Computed values

Crystal; Space group; Theory; Volume [Å³ per atom]; experiment
Ba2HN; R-3m; r2SCANh; 24.0; volume 23.97 Å³/atom (293 K, diffraction)
GaNbO4; P2/c; r2SCAN+rVV10; 10.5; GaNbO4 (C2): volume 12.59 Å³/atom (diffraction)
BeN3Ti2; P6_3mc; r2SCAN+rVV10; 9.0; -
F3Na; Pnnm; r2SCAN; 12.7; -
I8SnSr3; R-3m; r2SCAN+rVV10; 44.1; -
Cl6IrTl; R-3m; rev-vdW-DF2; 29.8; -
BH2O5V; P1; r2SCAN; 10.4; -
As2BaCdMg; P3m1; r2SCAN; 27.3; -
VO2F·H2O; Cm; r2SCAN+rVV10; 10.1; -
Heusler Pd2TiAl; Fm-3m; r2SCAN; 15.0; -
Yb2Tl; P63/mmc; r2SCAN; 28.7; Yb2Tl (Pnma): volume 31.13 Å³/atom (diffraction)
In3Pa; Pm-3m; r2SCAN; 25.1; -
Mn2Sb2Sr; P-3m1; r2SCAN+rVV10; 27.8; -
MoO4Tl2; Fd-3m; r2SCAN; 19.0; MoO4Tl2 (P-3m1): volume 19.68 Å³/atom (350 K, diffraction)
ReZn; P-6m2; r2SCAN; 14.4; -
C2N2PbS2; Pm; r2SCAN; 21.7; C2N2PbS2 (C2/c): volume 18.62 Å³/atom (diffraction)